Crystal & Space group & Functional & Result & lab value \\
\hline
monoclinic gallium aluminum oxide GaAlO3 & Cm, no. 8 & PBE & calculated VBM–CBM gap 2.77 eV & GaAlO3 (alloy, R-3c): band gap = 6.45 eV (film, XPS energy-loss onset) \\
β-quartz SiO2 & - & PBE & energy difference ΔE with respect to the P213 phase 7.51 meV atom⁻¹ & - \\
tetragonal barium hafnium lead oxide Ba2HfPbO6 & P4/mmm, no. 123 & r2SCAN & volumetric mass density 8.304 g/cc; average nearest-neighbour interatomic distance 2.271 Å; a 4.232 Å; lattice constant c 8.445 Å; mean distance between the hafnium site and the 4 closest atoms 2.086 Å & - \\
tetragonal zinc mercury telluride ZnHgTe2 & P4/mmm, no. 123 & PBEsol+D3(BJ) & density of electronic states g(E) within roughly 0.2 eV on either side of the Fermi level 0.440 states/eV per atom; mean magnitude of the group velocity on the Fermi surface 7.991 10⁵ m/s & - \\